| Crystal | Space group | Case | Method | Remark | Result | experiment |
|---|---|---|---|---|---|---|
| Si₃Ge₂C | Pm, #6 | - | DFT-PBE | - | atomic volume 18 A^3/atom | - |
| SrS2 | I4/mcm | - | DFT (LDA) | - | calculated maximum bandgap in the neighbourhood of the Fermi energy 1.174 eV; calculated energy gap between occupied and unoccupied states 1.174 eV | SrS2 (C2/c): band gap = 2.47 eV (nanostructure, diffuse reflectance) |
| MnAlGe | - | slab model of the (100) surface, around 10 Å in thickness | DFT-PBE | - | average DOS within approximately ±0.2 eV of the Fermi level 0.529 states/eV per atom; spin polarization P close to the Fermi level -11.61 %; largest local magnetic moment (spin contribution) 2.654 Bohr magnetons | - |
| In₂Ga₂AlP₅ | R3m, #160 | (112̄0) surface, d_slab = 4.0 Å | DFT-PBEsol | - | calculated energy gap 1.8 eV | - |
| WMoGeSi₃ | Amm2, #38 | - | DFT-PBE | - | unit-cell edge length a 4.602 Å; b-axis length 4.601 Å; cell parameter along the c axis 7.968 Å; density 8.597 g/cm³; mean NN distance 2.621 Å; shortest interatomic contact 2.595 Å | - |
| WVS4 | - | sheet | DFT-PBEsol | - | average DOS within approximately ±0.4 eV of the Fermi level 0.471 states/eV per atom | - |
| ordered Ta₀.₇₅Nb₀.₂₅Bi | C2, #5 | - | DFT-PBE | - | atomic volume 23 A^3/atom | - |
| LaCo₂Ge | R3̄m, #166 | (112̄0) surface, d_slab = 4.0 Å | DFT (LDA) | - | calculated energy gap 0.0 eV | - |
| WSiC₂ | P3m1, #156 | neutral V_C (next to 1 Si and 3 W), 32-site supercell, all Δμ = 0 relative to the elemental phases | DFT-PBEsol | - | E_f 0.7 eV | - |
| ordered W₀.₅Mo₀.₅ | Cmmm, #65 | (010) surface, d_slab = 6.7 Å | r2SCAN+rVV10 | doubtful: it includes the strain energy of another functional's geometry | E_surf 3.7 J/m^2 | - |
| ZrNi₄Zn | F4̄3m, #216 | Nb_Zr, substituted fraction x = 1/4 | DFT-PBEsol | - | average DOS within approximately ±0.4 eV of the Fermi level 0.728 states/eV per atom | - |
| Pd6GeSi2 | P-62m | - | DFT-r2SCAN | - | formation energy -0.6 eV/atom | - |
| Ga2AlNP2 | P3m1 | (11-20) surface, 3.6 Å film | PBE+D3(BJ) | - | CBM depth below vacuum 3.5 eV | - |
| LuCoMnSi₂ | I4̄m2, #119 | Y_Lu, substituted fraction x = 1/5 | DFT-PBE | - | unit-cell edge length a 3.873 Å; cell parameter along the c axis 9.903 Å; average distance from the dopant site to its 16 nearest neighbors 3.076 Å; relative change in mean atomic volume 0.646 % | - |
| WSSe | P3̄m1, #164 | nanosheet, number of layers: 4 | PBE+D3(BJ) | - | valence band maximum below the vacuum level 5.2 eV | - |
| KBiS₂ | R3̄m, #166 | (112̄0) surface, d_slab = 10.2 Å | LAK | - | valence band maximum below the vacuum level 4.5 eV | - |
| As2Se3 | C2/m | - | PET-OMAD-S+D3(BJ) (machine-learned potential) | - | formation energy -0.1 eV/atom | As2Se3 (rhomb): formation enthalpy = -102.5 kJ/mol (298 K) |
| diamond-cubic Ge | Fd-3m | - | PET-MAD-S 1.6 (machine-learned potential) | - | shear modulus (VRH average) 35.93 GPa; E_Hill 89.86 GPa; elastic stiffness constant C11 95.33 GPa; elastic stiffness constant C12 42.37 GPa; elastic stiffness constant C44 44.07 GPa; Voigt-Reuss-Hill Poisson ratio ν_VRH 0.251 | shear modulus = 53.82 GPa (cubic, 298 K), Young's modulus = 128 GPa, C11 = 128.9 GPa (cubic, single crystal), C12 = 48.3 GPa (single crystal, 298 K), C44 = 67.1 GPa (diamond structure), Poisson's ratio = 0.278 (close to -s12/s11, cube-axis value) |
| YNi₂B₂C | I4/mmm, #139 | Au_Ni, with 25% gold | PBE+SOC | - | average DOS within approximately ±0.4 eV of the Fermi level 0.458 states/eV per atom | - |
| ordered In₀.₇₅Ga₀.₂₅P | R3m, #160 | neutral Liᵢ, 32-site supercell, all Δμ = 0 relative to the elemental phases | MACE-MPA-0 (machine-learned potential) | - | E_f -0.2 eV | - |
| NiN2O6 | Pa-3 | neutral Ni vacancy, 36-atom cell | DFT-PBE | - | calculated energy gap between occupied and unoccupied states 0.000 eV | - |
| NiCo₂SiGe | P3m1, #156 | (112̄0) surface, d_slab = 3.8 Å | PET-OMat-S (machine-learned potential) | - | E_surf 1.6 J/m^2 | - |
| Tl₃Br₂I | P6̄m2, #187 | - | DFT-PBEsol | - | static ε_r 18 | - |
| wurtzite AlAs | P63mc | neutral Al interstitial, 36-atom cell, As-rich | DFT-PBE | doubtful: it includes the strain energy of another functional's geometry | E_f 4.1 eV | - |